Relaxed structures from a DFT study of Ir on Ta's site in SrBi2Ta2O9 (Cmc21)

They can include metastable forms and reference structures, such as a clean host or a free molecule. Learned potentials proposed many of the starting structures, and made any amorphous part.

A periodic cell (Bi16IrO72Sr8Ta15, charge +1, net moment 3 μB), relaxed in DD-RSH-CAM with forces of up to 0.15 eV/Å left:
112
Lattice="0 0 -11.1166 0 11.1055 -5.5583 12.5713 -2.7764 0" pbc="T T T"
O 10.537 8.354 -15.489
O 1.692 8.343 -15.449
O 6.228 8.518 -15.116
O 8.686 4.502 -14.166
O 3.899 7.295 -14.153
O 0.018 6.704 -14.112
Ta 10.525 4.171 -14.026
Ta 2.061 6.963 -14.014
Sr 12.568 6.96 -14.025
Bi 5.027 4.002 -13.427
Bi 7.534 6.762 -13.389
Bi 5.02 9.536 -13.396
O 1.679 2.743 -12.666
O 10.555 2.733 -12.715
O 2.068 5.504 -12.706
O 10.894 5.516 -12.675
O 1.684 8.299 -12.675
O 10.526 8.288 -12.72
O 6.215 2.579 -12.36
O 6.344 5.369 -12.34
O 6.224 8.158 -12.338
O 8.687 1.026 -11.385
O 3.9 3.771 -11.397
O 8.676 6.568 -11.363
O 3.889 9.357 -11.392
O 0.026 4.357 -11.287
O 0.005 9.935 -11.326
Sr 0.001 1.371 -11.238
Ta 10.509 1.371 -11.246
Sr 12.568 4.138 -11.237
Ta 2.073 4.153 -11.245
Ta 10.509 6.929 -11.247
Ta 2.05 9.71 -11.239
Bi 5.108 1.597 -10.771
Bi 7.513 -1.191 -10.645
Bi 7.544 4.383 -10.605
Bi 5.022 7.155 -10.615
O 2.043 0.036 -9.907
O 10.883 0.003 -9.89
O 1.716 2.755 -9.859
O 10.531 2.799 -9.934
O 2.084 5.572 -9.928
O 10.896 5.569 -9.898
O 1.701 8.362 -9.904
O 10.514 8.353 -9.933
O 6.354 0.206 -9.587
O 6.202 2.953 -9.576
O 6.227 8.522 -9.56
O 6.333 5.74 -9.542
O 8.662 -1.056 -8.57
O 8.681 4.53 -8.588
O 0.022 6.726 -8.552
O 3.9 7.338 -8.58
Ta 10.471 -1.374 -8.471
O 0.03 1.144 -8.536
Ir 1.97 1.386 -8.479
O 3.734 1.634 -8.481
Sr 0.001 4.174 -8.474
Ta 10.511 4.178 -8.468
Ta 2.063 6.95 -8.453
Sr 12.569 6.957 -8.461
Bi 7.517 1.216 -7.863
Bi 5.058 4.044 -7.826
Bi 7.544 6.778 -7.84
Bi 5.003 9.512 -7.842
O 2.022 -0.016 -7.198
O 1.658 2.698 -7.158
O 10.539 2.743 -7.163
O 2.075 5.506 -7.17
O 10.518 8.294 -7.161
O 10.889 -0.034 -7.123
O 10.897 5.525 -7.114
O 1.693 8.304 -7.1
O 6.334 -0.168 -6.789
O 6.207 2.6 -6.807
O 6.331 5.401 -6.787
O 6.246 8.187 -6.775
O 8.681 1.036 -5.813
O 3.894 3.786 -5.841
O 0.029 4.367 -5.797
O 8.679 6.579 -5.815
O 3.893 9.356 -5.811
O 0.007 9.938 -5.768
Sr 12.569 -1.409 -5.706
Ta 10.508 1.37 -5.697
Sr 12.567 4.144 -5.689
Ta 2.061 4.162 -5.673
Ta 10.514 6.928 -5.689
Ta 2.058 9.715 -5.675
Bi 7.535 -1.184 -5.077
Bi 5.02 1.605 -5.058
Bi 7.561 4.37 -5.035
Bi 5.023 7.151 -5.049
O 2.063 0.037 -4.392
O 1.688 2.785 -4.355
O 10.547 2.793 -4.381
O 2.076 5.559 -4.378
O 10.899 0.017 -4.345
O 10.895 5.566 -4.34
O 6.348 0.189 -4.002
O 6.236 2.965 -3.995
O 6.342 5.737 -3.991
O 8.678 -0.991 -3.024
O 0.004 1.163 -2.99
O 3.893 1.769 -3.032
Ta 10.517 -1.374 -2.91
Ta 2.061 1.402 -2.904
Sr 12.57 1.396 -2.906
Bi 7.564 1.165 -2.328
O 2.063 -0.036 -1.599
O 10.903 -0.028 -1.555
O 6.311 -0.13 -1.204

A periodic cell (Bi16IrO72Sr8Ta15, net moment 2 μB), relaxed in DD-RSH-CAM with forces of up to 0.38 eV/Å left:
112
Lattice="0 0 -11.1166 0 11.1055 -5.5583 12.5713 -2.7764 0" pbc="T T T"
O 1.678 8.328 -15.46
O 10.54 8.365 -15.497
O 6.212 8.525 -15.126
O 8.687 4.534 -14.157
O 3.898 7.303 -14.154
O 0.001 6.696 -14.107
Ta 10.526 4.174 -14.023
Ta 2.063 6.932 -14.035
Sr 0.023 9.73 -14.024
Bi 5.011 3.977 -13.41
Bi 7.54 6.744 -13.392
Bi 5.009 9.524 -13.398
O 1.675 2.749 -12.672
O 10.523 2.727 -12.726
O 2.068 5.506 -12.712
O 10.899 5.516 -12.673
O 1.681 8.286 -12.68
O 10.522 8.286 -12.731
O 6.201 2.566 -12.346
O 6.351 5.354 -12.342
O 6.216 8.144 -12.346
O 8.689 1.007 -11.376
O 3.9 3.771 -11.382
O 8.681 6.554 -11.369
O 3.902 9.323 -11.372
O 0.012 4.383 -11.31
O 12.567 7.157 -11.322
Ta 2.063 9.733 -11.289
Sr 0.021 1.371 -11.241
Ta 10.516 1.376 -11.247
Ta 2.063 4.14 -11.233
Sr 0.025 6.93 -11.24
Ta 10.517 6.929 -11.245
Bi 7.51 -1.189 -10.655
Bi 5.055 1.604 -10.709
Bi 7.541 4.385 -10.607
Bi 5.008 7.165 -10.624
O 2.064 -0.003 -9.913
O 10.903 0.01 -9.888
O 1.695 2.799 -9.882
O 10.516 2.804 -9.943
O 2.076 5.589 -9.937
O 10.896 5.574 -9.897
O 1.687 8.357 -9.903
O 10.507 8.359 -9.943
O 6.347 0.204 -9.585
O 6.185 2.961 -9.563
O 6.224 8.52 -9.565
O 6.342 5.746 -9.546
O 8.666 -1.035 -8.568
O 8.684 4.544 -8.588
O 0.005 6.715 -8.551
O 3.907 7.336 -8.579
Ta 10.469 -1.369 -8.471
O 0.039 1.138 -8.525
Ir 1.972 1.394 -8.494
O 3.747 1.676 -8.519
Sr 0.022 4.174 -8.463
Ta 10.518 4.177 -8.466
Ta 2.062 6.976 -8.474
Sr 0.024 9.731 -8.476
Bi 7.523 1.205 -7.849
Bi 5.04 4.029 -7.818
Bi 7.552 6.761 -7.847
Bi 4.997 9.499 -7.846
O 10.518 2.735 -7.171
O 2.065 5.541 -7.156
O 10.516 8.288 -7.168
O 2.05 -0.039 -7.128
O 10.9 -0.037 -7.123
O 1.66 2.767 -7.107
O 10.902 5.523 -7.113
O 1.684 8.316 -7.118
O 6.338 -0.179 -6.788
O 6.203 2.593 -6.8
O 6.347 5.384 -6.788
O 6.234 8.162 -6.783
O 8.681 1.014 -5.825
O 12.57 1.616 -5.774
O 3.908 3.805 -5.814
O 8.688 6.57 -5.81
O 3.897 9.334 -5.817
O 0.006 9.945 -5.767
Sr 0.029 1.37 -5.715
Ta 10.515 1.376 -5.69
Ta 2.058 4.127 -5.722
Sr 0.024 6.921 -5.695
Ta 10.523 6.928 -5.689
Ta 2.063 9.723 -5.664
Bi 7.542 -1.178 -5.069
Bi 5.019 1.606 -5.06
Bi 5.01 7.151 -5.054
Bi 7.563 4.379 -5.035
O 2.061 0.018 -4.357
O 10.511 2.804 -4.388
O 2.054 5.562 -4.378
O 10.899 0.02 -4.343
O 1.685 2.795 -4.337
O 10.902 5.572 -4.338
O 6.351 0.196 -4.006
O 6.231 2.968 -3.993
O 6.347 5.746 -3.999
O 8.685 -1 -3.031
O 0.001 1.157 -2.99
O 3.898 1.775 -3.026
Ta 10.523 -1.375 -2.91
Ta 2.062 1.397 -2.912
Sr 0.02 4.171 -2.915
Bi 7.557 1.172 -2.308
O 2.062 -0.023 -1.587
O 10.907 -0.033 -1.553
O 6.331 -0.169 -1.221

A periodic cell (Bi16IrO72Sr8Ta15, charge -1, net moment 1 μB), relaxed in DD-RSH-CAM with forces of up to 0.13 eV/Å left:
112
Lattice="0 0 -11.1166 0 11.1055 -5.5583 12.5713 -2.7764 0" pbc="T T T"
O 1.677 8.33 -15.463
O 10.501 8.376 -15.516
O 6.214 8.514 -15.134
O 12.569 3.926 -14.102
O 8.687 4.549 -14.147
O 3.897 7.315 -14.148
Ta 10.52 4.179 -14.027
Ta 2.068 6.931 -14.042
Sr 0.033 9.735 -14.03
Bi 5.013 3.936 -13.397
Bi 7.547 6.721 -13.401
Bi 5.016 9.507 -13.407
O 10.513 2.725 -12.734
O 1.672 2.753 -12.672
O 2.065 5.521 -12.7
O 10.909 5.517 -12.671
O 1.677 8.303 -12.684
O 10.495 8.28 -12.743
O 6.222 8.133 -12.353
O 6.213 2.587 -12.339
O 6.348 5.351 -12.342
O 8.686 1.007 -11.356
O 3.89 3.772 -11.357
O 8.688 6.543 -11.377
O 3.9 9.333 -11.375
O 0.007 4.394 -11.318
Ta 10.517 6.931 -11.252
O 12.569 7.181 -11.345
Ta 2.067 9.745 -11.305
Sr 0.028 1.372 -11.229
Ta 10.516 1.378 -11.248
Ta 2.055 4.145 -11.229
Sr 0.027 6.934 -11.247
Bi 7.519 -1.175 -10.636
Bi 7.502 4.34 -10.628
Bi 5.018 7.157 -10.632
Bi 4.909 1.581 -10.526
O 10.512 2.815 -9.954
O 10.513 8.367 -9.957
O 2.123 -0.007 -9.928
O 10.916 0.027 -9.89
O 1.688 2.799 -9.889
O 2.065 5.587 -9.925
O 10.909 5.584 -9.895
O 1.681 8.367 -9.911
O 6.342 5.74 -9.572
O 6.227 8.517 -9.573
O 6.313 0.177 -9.548
O 6.173 2.953 -9.543
O 8.689 -0.99 -8.578
O 3.867 1.814 -8.554
O 8.686 4.543 -8.591
O 0.003 6.707 -8.558
O 3.9 7.333 -8.595
Ta 10.511 -1.371 -8.47
O 0.004 1.134 -8.527
Ir 1.988 1.409 -8.5
Sr 0.029 4.175 -8.457
Ta 10.519 4.181 -8.472
Ta 2.061 6.986 -8.475
Sr 0.027 9.738 -8.477
Bi 7.539 6.71 -7.852
Bi 7.531 1.18 -7.846
Bi 4.963 3.923 -7.83
Bi 5.018 9.5 -7.842
O 10.515 2.732 -7.18
O 10.519 8.279 -7.181
O 2.08 -0.014 -7.141
O 10.902 -0.031 -7.111
O 1.685 2.813 -7.097
O 10.913 5.518 -7.114
O 2.067 5.565 -7.139
O 1.673 8.328 -7.128
O 6.346 -0.196 -6.782
O 6.206 2.578 -6.78
O 6.347 5.352 -6.779
O 6.219 8.126 -6.788
O 8.683 1.011 -5.822
O 12.563 1.634 -5.761
O 3.911 3.8 -5.776
O 8.694 6.546 -5.817
O 3.903 9.329 -5.829
O 0.004 9.957 -5.753
Sr 0.047 1.382 -5.731
Ta 10.518 1.38 -5.69
Ta 2.062 4.122 -5.729
Sr 0.03 6.926 -5.693
Ta 10.522 6.932 -5.691
Ta 2.072 9.734 -5.658
Bi 7.552 -1.18 -5.058
Bi 5.02 1.588 -5.071
Bi 7.536 4.365 -5.077
Bi 5.025 7.133 -5.079
O 2.057 0.025 -4.36
O 10.501 2.819 -4.393
O 2.051 5.569 -4.361
O 10.907 0.03 -4.338
O 1.674 2.799 -4.33
O 10.908 5.584 -4.332
O 6.354 0.198 -4.006
O 6.221 2.957 -4.006
O 6.356 5.742 -4.011
O 8.694 -1.013 -3.044
O 0.001 1.156 -2.995
O 3.894 1.766 -3.027
Ta 10.524 -1.375 -2.914
Ta 2.059 1.4 -2.917
Sr 0.02 4.18 -2.916
Bi 7.524 1.202 -2.271
O 2.054 -0.015 -1.585
O 10.908 -0.039 -1.548
O 6.364 -0.218 -1.237

A periodic cell (Bi16IrO72Sr8Ta15, charge -2), relaxed in DD-RSH-CAM with forces of up to 0.19 eV/Å left:
112
Lattice="0 0 -11.1166 0 11.1055 -5.5583 12.5713 -2.7764 0" pbc="T T T"
O 1.672 8.341 -15.462
O 10.47 8.379 -15.523
O 6.219 8.512 -15.133
O 12.567 3.927 -14.108
O 8.693 4.56 -14.143
O 3.899 7.321 -14.147
Ta 10.52 4.183 -14.029
Ta 2.07 6.931 -14.045
Sr 0.055 9.744 -14.024
Bi 5.014 3.931 -13.39
Bi 7.552 6.72 -13.406
Bi 5.013 9.507 -13.395
O 10.507 2.728 -12.74
O 1.672 2.757 -12.676
O 2.06 5.527 -12.719
O 10.914 5.519 -12.67
O 1.672 8.295 -12.679
O 10.447 8.275 -12.736
O 6.223 8.129 -12.351
O 6.233 2.603 -12.348
O 6.347 5.357 -12.347
O 8.687 1.013 -11.363
O 3.907 3.808 -11.383
O 8.689 6.528 -11.375
O 3.913 9.302 -11.363
O 0.003 4.408 -11.33
Ta 10.516 6.931 -11.251
O 12.558 7.177 -11.335
Ta 2.076 9.752 -11.319
Sr 0.054 1.382 -11.206
Ta 10.521 1.381 -11.247
Ta 2.063 4.146 -11.228
Sr 0.034 6.941 -11.244
Bi 7.526 -1.176 -10.62
Bi 7.502 4.341 -10.635
Bi 5.015 7.156 -10.629
Bi 4.872 1.574 -10.466
O 10.506 2.819 -9.959
O 10.511 8.364 -9.955
O 2.119 -0.006 -9.939
O 10.911 0.036 -9.895
O 1.725 2.841 -9.906
O 2.066 5.605 -9.941
O 10.904 5.579 -9.889
O 1.664 8.359 -9.893
O 6.347 5.74 -9.581
O 6.225 8.517 -9.568
O 6.311 0.176 -9.541
O 6.189 2.952 -9.548
O 8.683 -0.964 -8.595
O 12.567 3.915 -8.553
O 8.687 4.538 -8.585
O 3.901 7.336 -8.594
O 12.499 -1.661 -8.518
Ta 10.522 -1.381 -8.465
Ir 1.956 1.415 -8.504
O 3.959 1.827 -8.544
Sr 0.044 4.166 -8.459
Ta 10.521 4.178 -8.469
Ta 2.062 6.996 -8.483
Sr 0.032 9.739 -8.482
Bi 4.91 3.85 -7.855
Bi 7.525 6.689 -7.854
Bi 7.545 1.166 -7.844
Bi 5.021 9.515 -7.835
O 10.505 2.727 -7.179
O 10.518 8.276 -7.184
O 2.099 -0.046 -7.105
O 10.895 -0.03 -7.105
O 1.68 2.822 -7.087
O 10.917 5.515 -7.113
O 2.063 5.561 -7.144
O 1.664 8.322 -7.124
O 6.349 -0.198 -6.779
O 6.214 2.58 -6.776
O 6.345 5.353 -6.764
O 6.215 8.123 -6.792
O 8.683 1.006 -5.812
O 12.556 1.642 -5.756
O 3.904 3.779 -5.771
O 8.7 6.543 -5.821
O 3.906 9.331 -5.829
O 0.001 9.97 -5.755
Sr 0.061 1.378 -5.741
Ta 10.517 1.38 -5.689
Ta 2.058 4.121 -5.738
Sr 0.035 6.926 -5.692
Ta 10.523 6.934 -5.69
Ta 2.075 9.741 -5.659
Bi 5.021 1.586 -5.077
Bi 7.52 4.362 -5.105
Bi 5.036 7.13 -5.084
Bi 7.553 -1.184 -5.05
O 2.056 0.022 -4.354
O 10.496 2.823 -4.394
O 2.049 5.584 -4.37
O 10.91 0.031 -4.336
O 1.664 2.804 -4.326
O 10.916 5.59 -4.332
O 6.352 0.191 -4.008
O 6.223 2.954 -4.023
O 6.359 5.741 -4.011
O 8.702 -1.024 -3.051
O 0.002 1.152 -2.997
O 3.894 1.769 -3.033
Ta 10.531 -1.377 -2.913
Ta 2.061 1.401 -2.919
Sr 0.024 4.186 -2.915
Bi 7.514 1.213 -2.262
O 2.055 -0.016 -1.592
O 10.912 -0.04 -1.548
O 6.373 -0.222 -1.24

A periodic cell (Bi16IrO72Sr8Ta15, charge +4, net moment 2 μB), relaxed in HSE06 with forces of up to 0.13 eV/Å left:
112
Lattice="0 0 -11.1166 0 11.1055 -5.5583 12.5713 -2.7764 0" pbc="T T T"
O 10.505 8.383 -15.471
O 1.683 8.36 -15.427
O 6.133 8.619 -15.047
O 8.643 4.516 -14.071
O 0.057 6.68 -14.105
Ta 10.483 4.168 -14.013
Ta 2.003 7.006 -13.977
Sr 12.517 6.976 -14.049
O 3.914 7.619 -13.996
Bi 5.006 4.01 -13.458
Bi 7.648 6.601 -13.426
Bi 5.152 9.218 -13.322
O 10.527 2.726 -12.7
O 2.125 5.524 -12.704
O 10.93 5.519 -12.657
O 10.547 8.292 -12.732
O 1.691 2.739 -12.638
O 1.609 8.317 -12.639
O 6.238 2.607 -12.356
O 6.353 5.332 -12.312
O 6.358 8.05 -12.221
O 3.894 9.465 -11.692
O 3.922 3.796 -11.36
O 8.65 0.964 -11.315
O 0.016 4.359 -11.275
O 8.682 6.521 -11.342
O 0.079 10.014 -11.322
Sr 12.561 -1.387 -11.242
Ta 10.482 1.374 -11.224
Sr 12.553 4.116 -11.192
Ta 2.083 4.174 -11.238
Ta 10.489 6.923 -11.241
Ta 2.007 9.707 -11.203
Bi 5.021 1.574 -10.854
Bi 7.551 -1.068 -10.8
Bi 7.538 4.266 -10.63
Bi 5.058 6.992 -10.539
O 10.494 8.366 -9.953
O 10.877 0.013 -9.851
O 2.111 0.069 -9.917
O 10.488 2.82 -9.927
O 2.109 5.6 -9.929
O 10.929 5.594 -9.878
O 1.813 8.398 -9.878
O 1.717 2.772 -9.828
O 6.293 0.216 -9.702
O 6.201 2.857 -9.544
O 6.318 5.631 -9.509
O 6.269 8.437 -9.49
O 8.59 -1.016 -8.555
O 0.095 1.197 -8.586
Ta 10.376 -1.34 -8.459
Ir 1.978 1.4 -8.468
O 3.711 1.748 -8.549
O 8.656 4.538 -8.543
O 0.048 6.733 -8.544
O 3.955 7.269 -8.52
Sr 12.561 1.41 -8.429
Ta 10.492 4.19 -8.447
Ta 2.085 6.923 -8.406
Sr 12.564 6.951 -8.407
Bi 7.375 1.235 -8.046
Bi 4.984 9.499 -7.877
Bi 4.979 4.036 -7.84
Bi 7.57 6.756 -7.83
O 2.048 0.034 -7.279
O 2.133 5.473 -7.16
O 10.472 8.279 -7.157
O 10.877 -0.028 -7.092
O 1.675 2.679 -7.122
O 10.546 2.742 -7.147
O 10.885 5.529 -7.087
O 1.709 8.291 -7.071
O 6.082 -0.206 -7.021
O 6.18 2.601 -6.799
O 6.263 5.42 -6.743
O 6.248 8.19 -6.695
O 8.618 1.028 -5.761
O 3.919 3.737 -5.813
O 8.644 6.551 -5.78
O 3.911 9.339 -5.8
Ta 10.416 1.371 -5.685
Sr 12.531 4.158 -5.676
O 0.084 4.395 -5.725
Ta 10.484 6.94 -5.665
O 12.569 7.18 -5.733
Ta 2.07 9.72 -5.665
Sr 12.541 -1.343 -5.639
Ta 2.072 4.205 -5.599
Bi 4.935 1.608 -5.112
Bi 7.499 4.355 -5.123
Bi 5.003 7.176 -5.141
Bi 7.575 -1.246 -5.004
O 2.165 0.082 -4.434
O 10.505 2.822 -4.365
O 2.254 5.627 -4.35
O 10.87 0.041 -4.317
O 1.717 2.811 -4.298
O 10.87 5.576 -4.3
O 6.292 0.148 -4.045
O 6.241 2.905 -3.974
O 6.305 5.736 -3.991
O 8.635 -1.055 -3.069
O 12.564 -1.627 -2.989
O 3.93 1.775 -2.97
Ta 10.513 -1.381 -2.901
Ta 2.092 1.412 -2.878
Sr 12.537 1.377 -2.88
Bi 7.487 1.249 -2.48
O 2.075 -0.063 -1.618
O 10.86 -0.045 -1.532
O 6.289 -0.108 -1.281

A periodic cell (Bi16IrO72Sr8Ta15, charge +1, net moment 3 μB), relaxed in HSE06 with forces of up to 0.13 eV/Å left:
112
Lattice="0 0 -11.1166 0 11.1055 -5.5583 12.5713 -2.7764 0" pbc="T T T"
O 10.53 8.391 -15.494
O 1.689 8.334 -15.444
O 6.248 8.474 -15.114
O 8.66 4.526 -14.142
O 0.011 6.676 -14.121
O 3.925 7.315 -14.135
Ta 10.503 4.173 -14.024
Ta 2.081 6.947 -14.014
Sr 0.02 9.735 -14.016
Bi 5.023 3.97 -13.46
Bi 7.531 6.754 -13.466
Bi 5.009 9.535 -13.45
O 1.688 2.743 -12.652
O 10.497 2.707 -12.734
O 2.098 5.493 -12.717
O 10.897 5.501 -12.659
O 1.688 8.28 -12.657
O 10.499 8.269 -12.737
O 6.258 2.612 -12.34
O 6.317 5.402 -12.34
O 6.256 8.188 -12.34
O 8.656 1.005 -11.364
O 3.936 3.768 -11.365
O 0.012 4.383 -11.287
O 8.653 6.53 -11.348
O 3.93 9.303 -11.342
Ta 2.085 9.739 -11.278
O 0 9.945 -11.317
Sr 0.024 1.379 -11.229
Ta 10.492 1.375 -11.238
Ta 2.096 4.14 -11.225
Sr 0.019 6.928 -11.223
Ta 10.502 6.923 -11.243
Bi 5.05 1.551 -10.777
Bi 7.507 -1.213 -10.703
Bi 7.559 4.388 -10.694
Bi 4.99 7.155 -10.685
O 10.476 8.376 -9.959
O 2.09 0.013 -9.91
O 10.888 0.018 -9.864
O 1.721 2.809 -9.858
O 10.483 2.819 -9.948
O 2.108 5.608 -9.939
O 10.886 5.581 -9.878
O 1.695 8.371 -9.883
O 6.302 0.147 -9.574
O 6.234 2.899 -9.567
O 6.268 8.442 -9.56
O 6.266 5.633 -9.522
O 3.815 1.67 -8.561
O 8.653 4.545 -8.585
O 3.93 7.338 -8.562
Ta 10.451 -1.363 -8.455
O 8.639 -1.044 -8.533
O 0.076 1.163 -8.472
Ir 2.026 1.392 -8.491
Sr 0.011 4.181 -8.488
Ta 10.493 4.178 -8.458
O -0.001 6.707 -8.539
Ta 2.075 6.983 -8.47
Sr 0.018 9.734 -8.462
Bi 5.122 4.04 -8.003
Bi 7.507 1.21 -7.918
Bi 7.559 6.77 -7.89
Bi 4.995 9.496 -7.891
O 10.483 2.711 -7.175
O 2.072 5.538 -7.153
O 10.478 8.275 -7.178
O 2.118 -0.049 -7.139
O 10.897 -0.034 -7.093
O 1.816 2.767 -7.073
O 10.88 5.517 -7.091
O 1.693 8.319 -7.098
O 6.289 -0.13 -6.77
O 6.249 2.641 -6.82
O 6.313 5.411 -6.803
O 6.276 8.205 -6.768
O 8.621 1.012 -5.785
O 0.005 4.417 -5.767
O 8.651 6.587 -5.801
O 3.926 9.336 -5.803
O 0.002 9.953 -5.757
Sr 0.017 1.355 -5.69
Ta 10.438 1.371 -5.685
O 3.948 3.843 -5.742
Ta 1.937 4.169 -5.707
Sr 12.57 4.189 -5.687
Ta 10.497 6.94 -5.681
Ta 2.078 9.726 -5.661
Bi 7.532 -1.227 -5.12
Bi 5.056 1.542 -5.118
Bi 7.554 4.347 -5.099
Bi 5.004 7.144 -5.104
O 2.087 0.038 -4.364
O 10.479 2.82 -4.404
O 2.143 5.565 -4.387
O 10.894 0.038 -4.331
O 1.667 2.814 -4.315
O 10.885 5.589 -4.318
O 6.302 0.13 -4.007
O 6.268 2.91 -4.01
O 6.302 5.69 -4.007
O 12.566 -1.627 -2.98
O 8.653 -1.001 -3.025
O 3.926 1.766 -3.026
Ta 10.502 -1.375 -2.908
Ta 2.082 1.405 -2.908
Sr 12.568 1.389 -2.864
Bi 7.565 1.175 -2.349
O 2.093 -0.031 -1.59
O 10.888 -0.046 -1.531
O 6.291 -0.125 -1.207

A periodic cell (Bi16IrO72Sr8Ta15, charge +1, net moment 1 μB), relaxed in HSE06 with forces of up to 0.26 eV/Å left:
112
Lattice="0 0 -11.1166 0 11.1055 -5.5583 12.5713 -2.7764 0" pbc="T T T"
O 10.541 8.372 -15.484
O 1.692 8.328 -15.441
O 6.252 8.485 -15.116
O 8.661 4.494 -14.156
O 0.021 6.69 -14.108
O 3.926 7.304 -14.142
Ta 10.505 4.164 -14.023
Ta 2.074 6.95 -14.006
Sr 0.007 9.705 -14.015
Bi 5.013 4.017 -13.46
Bi 7.529 6.778 -13.445
Bi 5.013 9.549 -13.446
O 10.518 2.711 -12.722
O 2.09 5.487 -12.719
O 10.89 5.501 -12.661
O 1.693 8.277 -12.651
O 10.524 8.269 -12.737
O 1.683 2.739 -12.645
O 6.257 2.634 -12.361
O 6.314 5.417 -12.336
O 6.256 8.2 -12.341
O 8.662 1.014 -11.363
O 3.931 3.787 -11.387
O 3.924 9.315 -11.354
Sr 0.016 1.376 -11.252
O 0.021 4.375 -11.272
O 8.656 6.546 -11.349
Ta 2.078 9.733 -11.257
O 0 9.933 -11.297
Ta 10.489 1.369 -11.239
Ta 2.09 4.142 -11.227
Sr 0.013 6.918 -11.22
Ta 10.5 6.925 -11.239
Bi 5.101 1.557 -10.836
Bi 7.493 -1.219 -10.728
Bi 7.544 4.38 -10.663
Bi 5.003 7.159 -10.678
O 2.058 0.013 -9.888
O 10.88 -0.002 -9.863
O 10.496 2.809 -9.934
O 2.121 5.614 -9.944
O 10.885 5.571 -9.879
O 1.701 8.368 -9.877
O 10.472 8.368 -9.944
O 1.736 2.807 -9.843
O 6.307 0.155 -9.588
O 6.236 2.881 -9.561
O 6.264 8.468 -9.562
O 6.282 5.669 -9.527
O 8.654 4.531 -8.572
O 3.937 7.355 -8.562
Ta 10.409 -1.375 -8.471
O 8.611 -1.083 -8.542
O 0.108 1.129 -8.537
Ir 1.985 1.389 -8.472
O 3.736 1.571 -8.523
Sr 0.009 4.189 -8.466
Ta 10.492 4.177 -8.461
O 0.019 6.711 -8.527
Ta 2.084 6.969 -8.466
Sr 0.019 9.728 -8.457
Bi 7.476 1.252 -7.944
Bi 5.073 4.084 -7.927
Bi 7.546 6.795 -7.887
Bi 4.998 9.517 -7.921
O 10.509 2.717 -7.17
O 2.12 5.506 -7.17
O 10.479 8.28 -7.165
O 10.91 -0.064 -7.115
O 2.072 -0.045 -7.123
O 1.689 2.696 -7.131
O 10.883 5.516 -7.091
O 1.708 8.306 -7.085
O 6.291 -0.117 -6.793
O 6.229 2.648 -6.823
O 6.292 5.445 -6.791
O 6.283 8.247 -6.775
O 8.66 1.023 -5.788
O 3.909 3.736 -5.841
O 0.04 4.369 -5.799
O 8.651 6.599 -5.802
O 3.925 9.36 -5.786
O 0.003 9.95 -5.761
Sr 0.015 1.363 -5.662
Ta 10.487 1.363 -5.694
Ta 2.067 4.164 -5.682
Sr 0.004 6.921 -5.687
Ta 10.501 6.926 -5.685
Ta 2.08 9.714 -5.665
Bi 7.526 -1.176 -5.13
Bi 5.007 1.626 -5.131
Bi 7.555 4.369 -5.089
Bi 5 7.15 -5.084
O 10.531 2.797 -4.39
O 2.129 5.564 -4.389
O 2.094 0.028 -4.346
O 10.9 0.019 -4.332
O 1.695 2.795 -4.321
O 10.882 5.571 -4.323
O 6.306 0.142 -3.987
O 6.263 2.936 -4.015
O 6.308 5.709 -3.994
O 12.566 -1.629 -2.972
O 8.654 -0.978 -3.005
O 3.926 1.782 -3.004
Ta 10.501 -1.376 -2.903
Ta 2.091 1.406 -2.898
Sr 0.007 4.165 -2.888
Bi 7.56 1.181 -2.399
O 2.094 -0.033 -1.578
O 10.896 -0.038 -1.534
O 6.273 -0.077 -1.201
